{"compound": "As₂AuBa₂Rh", "space_group": "P6̄m2", "method": "HSE06", "sizes of the largest moments within atomic spheres (Rh) [μB]": 0.34, "sizes of the largest moments within atomic spheres (As) [μB]": 0.10}
{"compound": "BiMnCl6", "space_group": "C2", "method": "HSE06", "sizes of the largest moments within atomic spheres (Mn) [μB]": 3.73}
{"compound": "Cl₆CrTlY", "space_group": "C2", "method": "HSE06", "sizes of the largest moments within atomic spheres (Cr) [μB]": 3.46}
{"compound": "Sr2NiPaO6", "space_group": "C2/m", "method": "HSE06", "sizes of the largest moments within atomic spheres (Ni) [μB]": 0.92}
{"compound": "Fe₂O₉Sr₃Y", "space_group": "P3̄m1", "method": "HSE06", "sizes of the largest moments within atomic spheres (Fe) [μB]": 3.18}
{"compound": "Ag₄Ni₃O₁₀Sb₂", "space_group": "C2/m", "method": "HSE06", "sizes of the largest moments within atomic spheres (Ni) [μB]": 1.71}
{"compound": "Na2Ni2FeO6", "space_group": "C2/m", "method": "HSE06", "sizes of the largest moments within atomic spheres (Fe) [μB]": 3.27, "sizes of the largest moments within atomic spheres (Ni) [μB]": 0.90, "sizes of the largest moments within atomic spheres (O) [μB]": 0.16}
{"compound": "Ag3O4", "space_group": "P21/c", "method": "HSE06", "sizes of the largest moments within atomic spheres (Ag) [μB]": 0.23, "sizes of the largest moments within atomic spheres (O) [μB]": 0.14}
{"compound": "CdCsF₆Mo", "space_group": "Imma", "method": "HSE06", "sizes of the largest moments within atomic spheres (Mo) [μB]": 1.73}
{"compound": "Co2As2O7", "space_group": "P1", "method": "HSE06", "sizes of the largest moments within atomic spheres (Co) [μB]": 2.64}
{"compound": "Cl₈KTl₂W", "space_group": "P2/m", "method": "HSE06", "sizes of the largest moments within atomic spheres (W) [μB]": 0.62}
{"compound": "Co₃Mn₃O₁₆Sn₂", "space_group": "Cm", "method": "HSE06", "sizes of the largest moments within atomic spheres (Mn) [μB]": 2.64, "sizes of the largest moments within atomic spheres (Co) [μB]": 0.98, "sizes of the largest moments within atomic spheres (O) [μB]": 0.11}
{"compound": "CrO₂₄P₆Sb₃", "space_group": "R3", "method": "HSE06", "sizes of the largest moments within atomic spheres (Cr) [μB]": 2.45}
{"compound": "CuPdCl6", "space_group": "C2/m", "method": "HSE06", "sizes of the largest moments within atomic spheres (Cu) [μB]": 0.66}
{"compound": "NbO₆Sr₂V", "space_group": "I4/m", "method": "HSE06", "sizes of the largest moments within atomic spheres (V) [μB]": 1.47}
{"compound": "Ca₃MgMnO₆", "space_group": "R3̄c", "method": "HSE06", "sizes of the largest moments within atomic spheres (Mn) [μB]": 2.61}
{"compound": "Cs2RbVOF5", "space_group": "I4mm", "method": "HSE06", "sizes of the largest moments within atomic spheres (V) [μB]": 0.74}
{"compound": "F₅RuSr", "space_group": "C2/c", "method": "HSE06", "sizes of the largest moments within atomic spheres (Ru) [μB]": 0.64}
{"compound": "AuCr₃O₈", "space_group": "C2/m", "method": "HSE06", "sizes of the largest moments within atomic spheres (Cr) [μB]": 2.36}
{"compound": "double perovskite La₂NiO₆Ti", "measured": "ordered moment = 2.05 μB (for Ni, 1.5 K, neutron powder diffraction)", "method": "HSE06", "sizes of the largest moments within atomic spheres (Ni) [μB]": 1.71}
{"compound": "F₄FrMo", "space_group": "P4/mbm", "method": "HSE06", "sizes of the largest moments within atomic spheres (Mo) [μB]": 1.70}
{"compound": "PbPaWO6", "space_group": "P-31c", "method": "HSE06", "sizes of the largest moments within atomic spheres (W) [μB]": 0.40}
{"compound": "Co₃Li₅O₈", "space_group": "C2/m", "method": "HSE06", "sizes of the largest moments within atomic spheres (Co) [μB]": 0.89}
{"compound": "F₄Fr₂Mn", "space_group": "I4/mmm", "method": "HSE06", "sizes of the largest moments within atomic spheres (Mn) [μB]": 4.23}